Compound & Symmetry & System & Theory & Remark & Result & experimental value \\
\hline
BaBi2Sc2Se7 & R32 & - & SevenNet-l3i5 (machine-learned potential) & - & lowest zone-center optical phonon frequency (negative if imaginary) -39.17 1/cm & - \\
Mn$_2$CoAl$_3$ & P4/mmm, no. 123 & - & DFT (LDA) & doubtful: it relaxed to a cell whose proportions differ from the given one's by over 8% & magnetic moment 0.58 μ_B/atom & - \\
C$_3$H$_6$N$_8$ & P-1, no. 2 & at 2 gigapascals & BEEF-vdW & - & volume 8.6 Å^3/atom & C3H6N8 (P-1) at ambient pressure: volume 8.57 Å³/atom (150 K, diffraction) \\
MoPd$_8$ & I4/mmm, no. 139 & - & DFT-HSE06 & doubtful: the average over energy may be far from the value at the Fermi level itself, and can even change the other way & density of states within about 0.2 eV of the Fermi energy 0.466 states/eV per atom & - \\
SrMg6Al2 & P4/mmm & +1.5% biaxial strain in the (001) plane & N12-SX & doubtful & density of states within about 0.2 eV of the Fermi energy 0.289 states/eV per atom & - \\
SrMnIn$_3$ & Pm-3m, no. 221 & +2% [001] uniaxial strain, lateral dimensions fixed & MACE-MPA-0+D3(BJ) (machine-learned potential) & - & E$_{strained}$ − E$_{unstrained}$ 3.751 meV per atom; uniaxial stress (tension positive) 2.188 GPa & - \\
ZrV$_2$S & Cmcm, no. 63 & - & DFT-PBEsol & without LO-TO splitting & top zone-centre optical mode 437 1/cm & - \\
ZrMo2O8 & P-3m1 & +2% uniaxial strain along [1-100] & GLLB-SC & doubtful & reciprocal of the direction-averaged inverse hole effective mass 4.371 m₀ & - \\
IrCu$_3$ & C2/m, no. 12 & +1% equibiaxial strain in (001) & DFT-PBEsol & - & volume 12.3 Å^3/atom & - \\
CO2 & Pbcn & at 4 GPa & r2SCAN+D3(BJ) & without LO-TO splitting & top zone-centre optical mode 2423 1/cm & CO2 (alpha-CO2 (cubic), Pa-3): highest zone-centre phonon 2344 cm⁻¹ (film, 65 K, infrared transmission spectroscopy) \\
HgMg2S2Te & P3m1 & - & PET-OMAD-S (machine-learned potential) & - & volume 26.5 Å^3/atom & - \\
Ti$_2$W$_3$O$_{12}$ & Pbcn, no. 60 & keeping the In$_2$W$_3$O$_{12}$ lattice & DFT-r2SCAN & - & average distance from each atom to its closest neighbor 1.811 Å; ⟨d⟩ from the Ti site to its 6 NNs 2.063 Å & - \\
Ag$_2$CoSnS$_4$ & I-4, no. 82 & +0.5% equibiaxial strain in (001) & DFT-PBEsol & - & magnetic moment 0.00 μ_B/atom & - \\
CuAlS$_2$ & Fdd2, no. 43 & - & DFT-r2SCAN & doubtful: a label or description may not fit the structure that was computed & a 7.483 Å; lattice constant b 7.488 Å & - \\
Zr4NO & I41md & -2% uniaxial strain along [001] & DFT-r2SCAN & doubtful: the average over energy may be far from the value at the Fermi level itself, and can even change the other way & density of states within about 0.4 eV of the Fermi energy 0.452 states/eV per atom & - \\
Sr$_3$RuS$_6$ & R-3c, no. 167 & - & DFT-r2SCAN & - & volume 22.6 Å^3/atom & - \\
Co$_3$Ni$_3$In$_2$ & R3m, no. 160 & - & BEEF-vdW & - & formation energy per atom 0.12 eV per atom & - \\
Na$_2$CuAsO$_4$ & P1, no. 1 & - & DFT-r2SCAN & - & computed band gap 0.71 eV & - \\
Hf$_2$MoC$_2$N & Imm2, no. 44 & - & DFT-r2SCAN & - & mass density 11.76 g/cm³; average distance from each atom to its closest neighbor 2.214 Å; a 3.207 Å; lattice constant b 4.464 Å; c 9.687 Å; ⟨d⟩ from the Mo site to its 6 NNs 2.273 Å & - \\
Ba2IrCuCd4 & Amm2 & - & DFT-r2SCAN & - & density of states within about 0.2 eV of the Fermi energy 0.477 states/eV per atom & - \\
FeRhNi$_4$ & Amm2, no. 38 & -1% equibiaxial strain in (001) & DFT-PBEsol & - & a 4.032 Å; lattice constant b 7.471 Å; c 4.396 Å; mass density 9.869 g/cm³; average distance from each atom to its closest neighbor 2.463 Å; shortest Fe nearest-neighbour distance 2.453 Å & - \\
Zn$_3$P$_2$O$_8$ & P-1, no. 2 & under uniaxial strain of -2.25% in the [010] direction & r2SCAN+D4 & - & volume 10.9 Å^3/atom & unstrained Zn3P2O8 (C2/c): volume 12.80 Å³/atom (diffraction) \\
Na2TaVS4 & P-6 & - & DFT-PBEsol & - & CBM effective mass 0.68 m₀ & - \\
GeSbS & C2/m, no. 12 & - & DFT-HSE06 & - & computed band gap 0.00 eV & - \\
LaYGeN2O2 & P3m1 & - & LAK & - & reciprocal of the direction-averaged inverse hole effective mass 1.761 m₀ & - \\
TiWPt2Si4 & P2/m & - & DFT-r2SCAN & - & mass density 10.30 g/cm³; average distance from each atom to its closest neighbor 2.501 Å; a 4.936 Å; lattice constant b 3.395 Å; c 7.061 Å; conventional unit cell angle β 90.37 deg & - \\
Sr$_2$LaTaO$_6$ & R-3, no. 148 & - & AM05 & - & volume 15.2 Å^3/atom & - \\
Ru$_3$RhCo$_6$ & P3m1, no. 156 & - & MACE-MPA-0 (machine-learned potential) & - & Hill-averaged shear modulus G$_H$ 116.8 GPa; VRH-averaged elastic modulus E 298.7 GPa; second-order elastic constant C$_{11}$ 407.3 GPa; second-order elastic constant C$_{12}$ 159.5 GPa; second-order elastic constant C$_{13}$ 119.7 GPa; second-order elastic constant C$_{33}$ 418.7 GPa & - \\
Zr$_2$Au$_2$C & R-3m, no. 166 & keeping the Ti$_2$Au$_2$C lattice & DFT-PBEsol & - & compression modulus 288 GPa & - \\
monoclinic Te2SeSO8 & Cm, monoclinic & ε_[100] = -1.6%, uniaxial & MACE-MPA-0 (machine-learned potential) & - & E$_{strained}$ − E$_{unstrained}$ 0.948 meV per atom; uniaxial stress (tension positive) -1.170 GPa & - \\
FePt$_2$Ni$_6$ & C2/m, no. 12 & - & MACE-MPA-0 (machine-learned potential) & without LO-TO splitting & top zone-centre optical mode 243 1/cm & - \\
Co3In2 & P-3m1 & - & TM & - & magnetic moment 0.84 μ_B/atom & - \\